Computed values

Within HSE12, Zn₂PbO₄ in Fd3̄m is found to have a calculated band gap of 1.63 eV.
Mn₂CoGa in F4̄3m (+2.4% isotropic strain within the (111) plane) was studied in HSE06, where its calculated band gap equals 0.00 eV. In the lab, unstrained Mn2CoGa (F-43m) shows a band gap of 0 eV (metallic, no gap).
Within HSE06, PdNiGe in P4/nmm (uniaxial [001] strain of -0.5%) is found to have a calculated band gap of 0.00 eV.
Sr₅S₄Se in C2/m was studied in r2SCAN, where its calculated band gap equals 2.81 eV.
Within HSE06, AgGaSeTe in I2₁2₁2₁ is found to have a calculated band gap of 1.29 eV.
Within PBEsol+D3(BJ), RbKBr₂F₂ in Cmcm (ε_biax = +3% in the (100) plane, all other strains zero) is found to have a calculated band gap of 1.79 eV.
MgZn2Cd4O7 in Imm2 was studied in TM (remark: doubtful: the gap is so narrow that the bands may be crossed or inverted), where its calculated band gap equals 0.10 eV.
CsIrS₂ in P3̄m1 was studied in PBEsol, where its calculated band gap equals 1.20 eV.